According to r2SCAN, K2O (space group P4/nmm) has a magnetic moment of 0.00 Bohr magnetons per atom.
At the r2SCAN level, CdIn₃ (space group R3̄m) shows a magnetic moment of 0.00 Bohr magnetons per atom.
At the r2SCAN, at 300 K with vibrations level, LaNi₂P₂ (space group I4/mmm) shows a phonon-corrected volume V at room temperature from the r2SCAN meta-GGA of 16.15 A^3/atom. Experimentally, LaNi2P2 (I4/mmm) has a volume of 15.47 Å³/atom (diffraction).
At the r2SCAN level, Sr2CuO3 (space group Immm) shows a plasma energy (minimum over polarisation directions) of 0.13 eV, a solar-weighted absorptance of a planar surface of 70 %, a −ε_1/ε_2 at 633 nm of 0.00, a reflectance at 633 nm of 34 % and a T_vis (daylight, 10 nm thick film) of 91 %.
At the r2SCAN level, MoAlB MAB phase shows a bulk elastic modulus of 225 GPa. In the lab, MoAlB (Cmcm) shows a bulk modulus of 232.9 GPa (layered orthorhombic MoAlB, ceramic, 300 K, resonant ultrasound spectroscopy).
According to Boltzmann transport with scattering in proportion to the density of states (r2SCAN's bands fitted to HSE06's, with spin-orbit coupling), LuCuTe₂ (space group R3m) has a Seebeck coefficient at 600 K and an electron concentration of 10²⁰ cm⁻³ with a scattering rate proportional to the density of states of -183 uV/K and a thermoelectric power for 10²⁰ holes/cm³ at 600 K in the DOS scattering model of 71 uV/K.
According to r2SCAN, SrSn2N2 (space group R3m) has a magnetic moment of 0.00 Bohr magnetons per atom.
At the r2SCAN level, UReB₂ (space group Pnma) shows a ΔH_f of -0.48 eV atom⁻¹.
At the r2SCAN+rVV10 level, bismuthinite (Bi₂S₃) (space group Pnma) shows a ΔH_f of -0.45 eV atom⁻¹. Experimentally, Bi2S3 (Pnma) has a formation enthalpy of -143.1 kJ/mol (298 K, tabulated standard enthalpy of formation).
At the r2SCAN level, PbPo6Te2 (space group R-3) shows a solar-weighted absorptance of a planar surface of 8 %, a −ε_1/ε_2 at 350 nm of 4.84, a reflectance at 350 nm of 87 %, a T_vis (daylight, 10 nm thick film) of 28 %, a reflectivity difference ΔR between polarisations at λ = 350 nm of 3 points and an intermediate principal plasma energy normalized to the largest of 0.86.
According to anisotropic Eliashberg theory in r2SCAN, L12 ScAl₃ (space group Pm3̄m) has a r2SCAN superconducting critical temperature from the anisotropic Eliashberg equations of 0.0 K.
At the r2SCAN level, CsInMo2O8 (space group R-3) shows an atomic volume of 18.4 A^3/atom.